{"formula": "gamma-InSe", "xc": "HSE06", "E_g (HSE06) [eV]": 1.25, "experiment": "band gap = 1.26 eV (300 K, Photoluminescence)"}